Computed values

With HSE12s, we obtain for AlAs3In2 [Cm] an atomic volume of 22.3 Å³/atom.
Calculations on AuNaSnZn2 [I4mm] with hybrid DFT (HSE06) yield a computed E_gap of 0.00 eV.
Calculations on Hf2N2Te [Immm] with PET-MAD-S 1.6 (machine-learned potential) yield a frequency of the lowest Γ-point optical mode (negative values denote imaginary frequencies) of 42.53 cm^-1.
With hybrid DFT (HSE06), we obtain for Hg5Te6Zn [I222] a density of states N(E) averaged over approximately EF ± 0.4 eV of 0.040 states/eV per atom.
Calculations on TaNbCSn [P-3m1] with PET-MAD-S 1.6 (machine-learned potential) yield a Voigt–Reuss–Hill shear modulus of 60.08 GPa, a polycrystalline Young's modulus (Hill) of 156.7 GPa, a stiffness matrix element C11 of 190.7 GPa, a stiffness matrix element C12 of 72.74 GPa, a stiffness matrix element C13 of 119.1 GPa and a stiffness matrix element C33 of 220.3 GPa.
Calculations on AgAuLa4Rh4 [C2/m] with mBEEF yield a density of states N(E) averaged over approximately EF ± 0.4 eV of 0.596 states/eV per atom.
Calculations on IrMo2Si3 [P4/mmm] (under biaxial strain of +2% in the (110) plane) with PET-OMat-S (machine-learned potential) yield a strain energy of 8.952 meV per atom and an average in-plane stress (σxx + σyy)/2 (tensile > 0) of 4.837 GPa.
With MACE-MPA-0 (machine-learned potential), we obtain for BaN2Se2Sr4 [C2/m] a frequency of the lowest Γ-point optical mode (negative values denote imaginary frequencies) of 22.64 cm^-1.
With DFT (r2SCAN), we obtain for Mn8N [Fm-3m] a frequency of the lowest Γ-point optical mode (negative values denote imaginary frequencies) of 104.8 cm^-1.
With hybrid DFT (HSE06), we obtain for Sn4S2SeTe [Cm] a computed E_gap of 0.00 eV.
Calculations on Nb5Mo3 [P4/mmm] (-1% biaxial strain in the (100) plane) with HISS yield a computed E_gap of 0.00 eV.
Calculations on CaGe2O7Zr [C2] with MACE-MPA-0 (machine-learned potential) yield an atomic volume of 13.9 Å³/atom.
Calculations on Cs2GeF2Cl4 [I4/mmm] (at 2 GPa) with r2SCAN+D3(BJ) yield an atomic volume of 24.7 Å³/atom.
Calculations on corundum-type Mn2O3 [R-3c] with LAK yield a computed E_gap of 0.00 eV. Measurements on Mn2O3 (ζ, perovskite, P-1) find a band gap of 0.45 eV (direct).
With hybrid DFT (HSE06), we obtain for Zr2NbC2 [C2/c] (remark: doubtful: it includes the strain energy of another functional's geometry) an E_form of -0.84 eV atom⁻¹.
With HSE06+D3(BJ), we obtain for AsBGaN [P-6m2] (under biaxial strain of +1% in the (0001) plane) a computed E_gap of 0.43 eV.
With hybrid DFT (HSE06), we obtain for C4Cs2KPt2Rb [Cm] (under biaxial strain of -3% in the (010) plane) a computed smallest direct gap of 1.618 eV, a strain energy of 27.33 meV per atom and an average in-plane stress (σxx + σyy)/2 (tensile > 0) of -5.545 GPa.
With hybrid DFT (HSE06), we obtain for Ge2P3SbZn2 [C2] a CBM effective mass of 0.15 mₑ.
With DFT (LDA), we obtain for AlCrNiTi [F-43m] (uniaxially strained by +1.2% along [001]) a magnetic moment of 0.66 μB per atom.
Calculations on Cd3Hg2MgTe6 [P3m1] ([1-100] axis strained by +3.6%, remaining dimensions unchanged) with DFT (r2SCAN) (remark: without LO-TO splitting) yield an ω_max(Γ) of 250 cm^-1.
Calculations on CN3Nb2V2 [Pm] with PET-MAD-S 1.6 (machine-learned potential) yield a bulk modulus B of 264 GPa.
Calculations on Heusler Co2MnSi [Fm-3m] with BLYP yield a frequency of the lowest Γ-point optical mode (negative values denote imaginary frequencies) of 229.8 cm^-1.
Calculations on TaP [I41md] (-2.4% uniaxial strain along [110], other dimensions held) with SG4 (remark: without LO-TO splitting) yield an ω_max(Γ) of 422 cm^-1. Experimentally, unstrained TaP (I41md) has a highest zone-centre phonon of 411 cm⁻¹ (single crystal, Raman at room temperature).
Calculations on BaSrCdB2O6 [Cm] with HISS yield a computed E_gap of 5.90 eV.